Shear modulus, by material and method

### cubic perovskite RbCoF3
| source | value | notes |
|---|---|---|
| PET-OMat-S (machine-learned potential) | 33.63 GPa | calculated |
| r²SCAN+U | 41.4 GPa | calculated |
| DFT (PBEsol) | 36.51 GPa | calculated |
| lab | 39.68 GPa | cubic perovskite, 295 K, Hill average of single-crystal elastic constants, ultrasonic pulse |
| lab | 39.7 GPa | VRH average of elastic constants of Rousseau et al. |

### wurtzite ZnS (P63mc)
| source | value | notes |
|---|---|---|
| hybrid DFT (HSE06) | 34.07 GPa | calculated |
| OFR2 | 33.4 GPa | calculated |
| DFT (r2SCAN) | 35 GPa | calculated |
| DFT (PBEsol) | 33.88 GPa | calculated |
| DFT-LDA | 36.65 GPa | calculated |
| lab | 33.3 GPa | single crystal |

### D019 MgCd3
| source | value | notes |
|---|---|---|
| DFT (r2SCAN) | 17 GPa | calculated |
| r²SCAN+rVV10 | 18.6 GPa | calculated |
| lab | 11 GPa | Voigt average from measured stiffnesses |

### Cr3C2 (Pnma)
| source | value | notes |
|---|---|---|
| AM05 | 190 GPa | calculated |
| rev-vdW-DF2 | 174 GPa | calculated |
| DFT (r2SCAN) | 166 GPa | calculated |
| DFT (PBE) | 170 GPa | calculated |
| HSEsol | 183 GPa | calculated |
| lab | 182 GPa | polycrystal, ultrasonic interferometry |

### SmPO4 (P21/c)
| source | value | notes |
|---|---|---|
| DFT (r2SCAN) | 65 GPa | calculated |
| lab | 62 GPa | polycrystal |

### alpha-Dy
| source | value | notes |
|---|---|---|
| LAK | 30.2 GPa | calculated |
| vdW-DF-cx | 26.1 GPa | calculated |
| DFT (PBEsol) | 26.1 GPa | calculated |
| DFT (PBE) | 25.4 GPa | calculated |
| optB86b-vdW | 25.6 GPa | calculated |
| lab | 24.7 GPa | α, 298 K |
| lab | 25.4 GPa | low reliability |
| lab | 25.5 GPa | polycrystal, 298 K |

### Bi2Te3 (R-3m)
| source | value | notes |
|---|---|---|
| GFN1-xTB (tight binding) | 18.53 GPa | calculated |
| SevenNet-l3i5+D3(BJ) (machine-learned potential) | 16.18 GPa | calculated |
| PET-OMat-S+D3(BJ) (machine-learned potential) | 17.72 GPa | calculated |
| DFT (PBEsol) | 21 GPa | calculated |
| DFT-LDA | 25.93 GPa | calculated |
| lab | 18 GPa | polycrystal, 300 K, resonant ultrasound |

### Ruddlesden-Popper SrLa2Al2O7
| source | value | notes |
|---|---|---|
| DFT (r2SCAN) | 97 GPa | calculated |
| hybrid DFT (HSE06) | 99 GPa | calculated |
| r²SCAN+rVV10 | 100 GPa | calculated |
| lab | 100 GPa | - |

### cubic UN
| source | value | notes |
|---|---|---|
| DFT (PBEsol) | 70.13 GPa | calculated |
| MACE-MPA-0 (machine-learned potential) | 71.52 GPa | calculated |
| DFT-LDA | 66.5 GPa | calculated |
| lab | 101 GPa | NaCl type |
| lab | 97 GPa | - |

### danburite (CaSi2B2O8)
| source | value | notes |
|---|---|---|
| DFT (r2SCAN) | 69 GPa | calculated |
| lab | 64.2 GPa | danburite, single crystal, 298 K, isotropic aggregate value |

### Lu2O3 (Ia-3)
| source | value | notes |
|---|---|---|
| DFT (PBE) | 69.4 GPa | calculated |
| DFT (PBEsol) | 72 GPa | calculated |
| DFT (r2SCAN) | 75 GPa | calculated |
| hybrid DFT (HSE06) | 75 GPa | calculated |
| PBE0 | 75.2 GPa | calculated |
| lab | 69.31 GPa | Mn2O3 type, polycrystal, 293 K, 96% dense, resonance |

### uvarovite (Ca3Cr2Si3O12)
| source | value | notes |
|---|---|---|
| DFT (r2SCAN) | 95.8 GPa | calculated |
| PBE0 | 96.4 GPa | calculated |
| DFT (PBE) | 84.8 GPa | calculated |
| DFT-LDA | 93.8 GPa | calculated |
| DFT (PBEsol) | 88.5 GPa | calculated |
| lab | 92 GPa | uvarovite, garnet, single crystal, 298 K |